First-principles data

- VReS2Te2 [P-6m2]: r²SCAN+D3(BJ) mass per unit volume 7.145 g/cm^3, mean NN distance 2.537 angstrom, a 3.403 angstrom, unit-cell parameter c 12.89 angstrom, mean distance between the vanadium site and the 6 closest atoms 2.657 angstrom
- HfZrSe4, 2D sheet, +3% biaxial strain in its plane: DFT-PBE E_vac − E_CBM 4.99 eV
- anatase HfO2: DFT (LDA) calculated minimum direct band gap 4.690 eV; vs expt.: HfO2 (monoclinic, P21/c): smallest direct gap 5.61 eV (powder, 300 K, diffuse reflectance)
- B1 AlN: B3LYP calculated minimum direct band gap 7.456 eV; vs expt.: AlN (F-43m): smallest direct gap 5.93 eV (film, spectroscopic ellipsometry)
- HgZn4S5 [I-4m2, no. 119]: DFT (LDA) bulk elastic modulus 82 GPa
- InGa2AlSe6 [Cm, no. 8]: PBE0@PBE calculated minimum direct band gap 1.747 eV
- Hf3ZrO8 [P-42m, no. 111], +2% uniaxial strain along [001]: DFT (LDA) average volume per atom 10.8 Å^3/atom
- Pb2Si3C3Sn2 [R3m, no. 160]: DFT (LDA) density of states N(E) averaged over approximately E_F ± 0.2 eV 0.315 states/eV per atom